First-principles data

r2SCAN meta-GGA run on Sr5LaMg2Ag4 (space group I4/mmm) finished: bulk modulus = 29 GPa
r2SCAN meta-GGA run on Lu2Ge2O7 (space group C2/m) finished: mass density = 6.756 g/cc, nearest-neighbor distance averaged over all atoms = 1.828 angstrom, lattice parameter along the a axis = 6.861 angstrom, unit-cell edge length b = 8.991 angstrom, unit cell dimension c = 4.953 angstrom, interaxial angle β in the conventional cell = 102.4 °
rVV10 run on Hf3PtS3Se5 (space group P3m1), -1% biaxial strain in the (0001) plane finished: ΔE vs. the undeformed cell = 2.246 meV atom⁻¹, mean in-plane stress σ∥ (positive = tensile) = -1.527 GPa
r2SCAN meta-GGA run on Sc2NiAl (space group P4/mmm) finished: atomic volume = 17.5 Å3/atom
r2SCAN meta-GGA run on BaB2HfO6 (space group R-3c) finished: atomic volume = 13.0 Å3/atom; vs lab value: BaB2HfO6 (R3c): volume 13.00 Å³/atom (295 K, diffraction)
GGA-PBEsol run on InGa4Al2As7 (space group R3m) finished: elastic Debye temperature θD = 324.6 K
GGA-PBEsol run on MnCoAl (space group P4/nmm) finished: bulk modulus = 206 GPa
r²SCAN+D3(BJ) run on C6Br4O6Ru2 (space group C2/m), at 1 GPa (remark: without LO-TO splitting) finished: highest-frequency Γ mode without LO–TO splitting = 2181 cm-1
M06 run on BePb3S4 (space group I-42m) finished: computed lowest direct bandgap = 1.315 eV
r2SCAN meta-GGA run on elpasolite Cs2NaYF6 (space group Fm-3m) finished: atomic volume = 18.3 Å3/atom
MS-B86bl run on Ag2SbGaO4 (space group P-3m1) finished: formation energy from the elements = -0.72 eV per atom
HSE06+D3(BJ) run on Ga2Te5 (space group C2/m) finished: bulk modulus = 29 GPa
PET-OMAD-S (machine-learned potential) run on Mg3Hf5Zr (space group Cm) finished: formation energy from the elements = 0.07 eV per atom
GGA-PBEsol run on SnHgS2 (space group P-3m1) finished: Hill shear modulus = 13.79 GPa, VRH Young's modulus = 34.61 GPa, stiffness matrix element C11 = 84.44 GPa, stiffness matrix element C12 = 23.61 GPa, stiffness matrix element C13 = 7.57 GPa, stiffness matrix element C33 = 20.22 GPa
optB88-vdW run on ZnPd2Al4 (space group Cmmm) finished: formation energy from the elements = -0.51 eV per atom
GGA-PBEsol run on CsNdO2 (space group R-3m), at 2 GPa finished: largest local spin magnetic moment μ_spin = 2.875 Bohr magnetons
r2SCAN meta-GGA run on MgYAuGa (space group F-43m), -1% uniaxial strain along [110] finished: mass density = 7.781 g/cc, nearest-neighbor distance averaged over all atoms = 2.960 angstrom, smallest first-neighbour distance of yttrium = 2.969 angstrom, maximum distance from Y to its first-shell neighbors = 2.981 angstrom, mean ε_trans = 0.319 %
PET-OMAD-S (machine-learned potential) run on IrCuGa4 (space group P4/mmm) finished: formation energy from the elements = -0.24 eV per atom
GGA-PBEsol run on BaFe2O6 (space group P-31m) (remark: not the ground state) finished: bulk modulus = 107 GPa
SevenNet-0 (machine-learned potential) run on LaY2HfO (space group P4/mmm) (remark: doubtful: it relaxed to a cell whose proportions differ from the given one's by over 8%) finished: stiffness matrix element C44 = 19.18 GPa, polycrystalline Poisson's ratio ν (Hill average) = 0.361, longitudinal sound velocity vl (polycrystalline) = 3.619 km s⁻¹, shear sound speed (polycrystalline) = 1.689 km s⁻¹, elastic Debye temperature θD = 193.5 K
MS2 run on tetragonal FeSi2 finished: electronic density of states near the Fermi level (within about 0.2 eV) = 0.392 states/eV per atom, Fermi velocity averaged over the Fermi surface = 2.616 10⁵ m/s
GAM run on CdTlPSe (space group R3m) (remark: without LO-TO splitting) finished: highest-frequency Γ mode without LO–TO splitting = 250 cm-1
HSE06 hybrid DFT run on MgHg2ZnSe4 (space group R3m), +2.4% uniaxial strain along [0001] finished: computed lowest direct bandgap = 0.866 eV
r²SCAN+rVV10 run on ordered Ge0.5Si0.5C (space group P-6m2), -1% uniaxial strain along [11-20] finished: ΔE vs. the undeformed cell = 2.214 meV atom⁻¹, uniaxial stress (tension positive) = -4.537 GPa